Simulation summary

[r²SCAN+rVV10] (001) Ba2SbH surface [No. 129], against: InP: semilocal ionisation energy = 2.62 eV, semilocal electron affinity = 1.68 eV
[r²SCAN+rVV10] (001) ErBiO3 surface [No. 73], against: water (remark: about 0.9 eV more on a face of like energy; a learned potential puts a cut that couldn't be used 0.12 J/m² lower; 4f levels left out): semilocal ionisation energy = 3.88 eV, semilocal electron affinity = 1.30 eV
[r²SCAN+rVV10] (11-20) HoAuTeS surface [No. 156], atoms: as cut (remark: 4f levels left out): semilocal ionisation energy = 3.97 eV, semilocal electron affinity = 2.77 eV
[r²SCAN+rVV10] Rb2SnO2S [Cmcm], (110) surface, atoms: as cut, against: Si: semilocal ionisation energy = 3.11 eV, semilocal electron affinity = 0.35 eV
[r²SCAN] (10-10) SrGe4O9 surface [No. 150], atoms: as cut: semilocal ionisation energy = 7.16 eV, semilocal electron affinity = 3.10 eV
[r²SCAN] (111) La3YO6 surface [No. 206]: semilocal ionisation energy = 5.27 eV, semilocal electron affinity = 1.77 eV
[r²SCAN+rVV10] (100) Cd3BeS4 surface [No. 31]: semilocal ionisation energy = 6.31 eV, semilocal electron affinity = 4.14 eV
[r²SCAN+rVV10] CrVO4-type InPO4 [Cmcm], (010) surface: semilocal ionisation energy = 9.05 eV, semilocal electron affinity = 5.71 eV
[r²SCAN+rVV10] (110) zinc-blende gallium phosphide surface: semilocal ionisation energy = 5.50 eV, semilocal electron affinity = 3.75 eV; vs experimental value: ionisation energy = 6.01 eV ((110) face), electron affinity = 3.45 eV (single crystal, (110) face, cleaved surface, approximate preliminary value, photoemission)
[r²SCAN+rVV10] (100) BiInTe surface [No. 62]: semilocal ionisation energy = 5.32 eV, semilocal electron affinity = 4.56 eV
[r²SCAN] (10-12) Y2ScN3 surface [No. 164]: semilocal ionisation energy = 3.45 eV, semilocal electron affinity = 2.99 eV
[r²SCAN+rVV10] (10-1) KBiO2 surface [No. 15]: semilocal ionisation energy = 5.62 eV, semilocal electron affinity = 3.59 eV
[r²SCAN+rVV10] (0001) Li4Hf3S8 surface [No. 166], against: Si: semilocal ionisation energy = 4.02 eV, semilocal electron affinity = 3.04 eV
[r²SCAN+rVV10] BaZn2O3 [Cmc21], (110) surface (remark: about 0.8 eV more on a face of like energy): semilocal ionisation energy = 4.15 eV, semilocal electron affinity = 1.77 eV
[r²SCAN+rVV10] (100) KSmGeSe4 surface [No. 4], against: water (remark: 4f levels left out): semilocal ionisation energy = 6.05 eV, semilocal electron affinity = 4.02 eV
[r²SCAN+rVV10] (11-20) InCrO3 surface [No. 161]: semilocal ionisation energy = 5.56 eV, semilocal electron affinity = 3.76 eV
[r²SCAN+rVV10] (010) MgZn2Te3 surface [No. 44], against: water: semilocal ionisation energy = 5.73 eV, semilocal electron affinity = 3.59 eV
[r²SCAN+rVV10] (100) Zn2GaO2N surface [No. 36], against: water: semilocal ionisation energy = 6.06 eV, semilocal electron affinity = 4.66 eV
[r²SCAN+rVV10] (312) ordered Mg0.2Zn0.8Te surface [No. 82], atoms: as cut: semilocal ionisation energy = 5.13 eV, semilocal electron affinity = 3.07 eV
[r²SCAN+rVV10] diopside (CaMgSi2O6) [C2/c], (100) surface: semilocal ionisation energy = 5.03 eV, semilocal electron affinity = -0.93 eV
[r²SCAN] Mg5HgO6 [C2/m], (10-1) surface, atoms: as cut: semilocal ionisation energy = 4.31 eV, semilocal electron affinity = 2.16 eV
[r²SCAN] (110) CuAlTeSe surface [No. 24]: semilocal ionisation energy = 5.23 eV, semilocal electron affinity = 3.99 eV
[r²SCAN+rVV10] (210) MgGa2SnN4 surface [No. 7]: semilocal ionisation energy = 5.74 eV, semilocal electron affinity = 3.96 eV
[r²SCAN+rVV10] LuScO3 (lutetium scandate) [No. 73], (111)-oriented surface: semilocal ionisation energy = 6.20 eV, semilocal electron affinity = 1.87 eV
[r²SCAN+rVV10] (010) NaLiTe surface [No. 62]: semilocal ionisation energy = 4.79 eV, semilocal electron affinity = 1.57 eV
[r²SCAN] Ta2Sb4O11 [P-1], (010) surface (remark: about 0.5 eV more on a face of like energy): semilocal ionisation energy = 6.08 eV, semilocal electron affinity = 2.95 eV
[r²SCAN+rVV10] InGa2AlO6 [C2/m], (100) surface: semilocal ionisation energy = 6.93 eV, semilocal electron affinity = 3.97 eV
[r²SCAN+rVV10] (001) AgRhS2 surface [No. 11], atoms: as cut: semilocal ionisation energy = 4.13 eV, semilocal electron affinity = 3.24 eV
[r²SCAN+rVV10] (110) ordered Mg0.75Zn0.25Te surface [No. 121]: semilocal ionisation energy = 5.95 eV, semilocal electron affinity = 3.27 eV
[r²SCAN+rVV10] (110) Al2SiTe surface [No. 122], atoms: as cut: semilocal ionisation energy = 4.99 eV, semilocal electron affinity = 3.76 eV
[r²SCAN+rVV10] SnSe2 (tin diselenide) [No. 122], (110)-oriented surface: semilocal ionisation energy = 5.89 eV, semilocal electron affinity = 4.40 eV; vs experimental value: SnSe2 (P-3m1): electron affinity = 5.18 eV (n-type)
[r²SCAN+rVV10] (010) HfTeSe4 surface [No. 36]: semilocal ionisation energy = 5.11 eV, semilocal electron affinity = 4.60 eV